First-principles data

Q: What does MACE-MPA-0 (machine-learned potential) give for Hf3Ir6Zn2Ga in Immm?
A: The ΔH_f is -0.76 eV per atom.

Task: estimate the r2SCAN+D3(BJ) result for TiSn3S4Se4 in P3m1 (remark: doubtful).
Answer: harmonic mean of the directional hole effective masses 0.534 m_0

Task: estimate the PBEsol result for Al2BiSe in R-3m.
Answer: V/N 22.5 A^3/atom

Task: estimate the MACE-MPA-0 (machine-learned potential) result for YLaSi2 in Pmc21.
Answer: compression modulus 71 GPa

Task: estimate the MS-B86bl result for Y2Ni4Ge2SbAs in Amm2.
Answer: V/N 16.8 A^3/atom

Task: estimate the PET-MAD-S 1.6 (machine-learned potential) result for BaSiF6 in Fm-3m.
Answer: lowest q = 0 optical phonon frequency ν_opt (minus sign if imaginary) -48.50 cm⁻¹

Q: What does r2SCAN-L give for MgAuPdZn in F-43m?
A: The V/N is 15.8 A^3/atom.

Q: What does r²SCAN give for Rb4HICl2 in Cmmm (remark: doubtful: the cell and its end members may not have kept one structure)?
A: The formation energy referenced to the Cmmm phases of Rb4HCl3 and Rb4HI3 is 3.385 meV/atom.

Task: estimate the MS1 result for Ta2WMoP4 in Amm2 (remark: doubtful: it includes the strain energy of another functional's geometry).
Answer: ΔH_f -0.64 eV per atom

Task: estimate the r²SCAN result for SnGe5N8 in Pm (remark: doubtful: two programs disagree under PBEsol).
Answer: ΔH_f -0.06 eV per atom

Q: What does HSE06 give for YNaSTe in R3m?
A: The calculated E_g^dir is 2.918 eV.

Task: estimate the TM result for Al4N2PAs in Pmm2.
Answer: DOS within ~0.2 eV of E_F 0.115 states/eV per atom

Q: What does r2SCAN+D3(BJ)-ATM+SOC give for wurtzite InAs (+2% [11-20] uniaxial strain, lateral dimensions fixed)?
A: The total energy per atom referenced to zero strain is 3.421 meV/atom and the uniaxial normal stress (compression negative) is 1.891 GPa.

Task: estimate the r²SCAN result for hexagonal Mn3Ge.
Answer: DOS within ~0.2 eV of E_F 0.725 states/eV per atom, spin polarisation in the vicinity of the Fermi level -26.14 % and highest spin moment of any atom 3.565 μ_B
Experimentally, it has an ordered moment of 2 μB (hexagonal, for Mn, neutron diffraction).

Task: estimate the r²SCAN result for SrCuIrGe2 in I-4m2.
Answer: electron-phonon resistivity at 300 K 26.0 uOhm cm

Task: estimate the HSE06 result for Pd3Pt in I4/mmm.
Answer: ΔH_f -0.01 eV per atom

Task: estimate the PBEsol result for Rh2CdSn3 in Fmmm.
Answer: ΔH_f -0.21 eV per atom

Q: What does PET-MAD-S 1.6 (machine-learned potential) give for BaPdP in P63/mmc?
A: The compression modulus is 70 GPa.

Q: What does LDA give for TiNb5 in Cmmm?
A: The DOS within ~0.2 eV of E_F is 1.594 states/eV per atom.

Task: estimate the PBEsol result for Ti2V3Ni in R-3m.
Answer: lowest q = 0 optical phonon frequency ν_opt (minus sign if imaginary) 154.0 cm⁻¹

Q: What does r²SCAN give for AuInPd2 in P4/mmm?
A: The lowest q = 0 optical phonon frequency ν_opt (minus sign if imaginary) is 102.8 cm⁻¹.

Q: What does HSE06 give for FePtRhGe in F-43m (remark: doubtful: the run may have ended in a false, metastable or unconverged electronic or spin state; without LO-TO splitting)?
A: The maximum zone-center phonon frequency (no LO-TO splitting) is 217 cm⁻¹.

Q: What does HISS give for BaAu2P4 in Fddd ((010)-plane biaxial strain: +1%)?
A: The calculated band gap E_g is 0.84 eV.

Task: estimate the vdW-DF3-opt1 result for cristobalite-type BPO4 in I-4 (at 12 GPa).
Answer: V/N 8.9 A^3/atom
Experimentally, BPO4 (I-4) at ambient pressure has a volume of 10.38 Å³/atom (diffraction).

Task: estimate the LDA result for Ca2YS3 in P-3m1.
Answer: DOS within ~0.2 eV of E_F 0.210 states/eV per atom

Q: What does PET-OMat-S (machine-learned potential) give for TiRh in P2/m?
A: The V/N is 15.0 A^3/atom.
Measurements on TiRh (P4/mmm) find a volume of 14.60 Å³/atom (diffraction).

Task: estimate the v2-sregTM result for ZnGeAs2 in R3m.
Answer: DOS within ~0.2 eV of E_F 0.141 states/eV per atom

Task: estimate the r²SCAN result for Hf2ZrVN4 in Pmmm.
Answer: DOS within ~0.2 eV of E_F 0.270 states/eV per atom, spin polarisation in the vicinity of the Fermi level -4.98 % and highest spin moment of any atom 2.089 μ_B

Task: estimate the LDA result for Ag3PO4 in I-42m.
Answer: V/N 13.4 A^3/atom
When Ag3PO4 (P-43n) is measured, the volume is 13.68 Å³/atom (diffraction).

Task: estimate the PBEsol result for NbS in P-6m2.
Answer: lowest q = 0 optical phonon frequency ν_opt (minus sign if imaginary) 362.9 cm⁻¹

Q: What does LDA give for NaAlP2Se6 in C2?
A: The V/N is 23.0 A^3/atom.

Q: What does LDA give for Mg3SSe2 in Immm ((001)-plane biaxial strain: +2%)?
A: The V/N is 19.7 A^3/atom.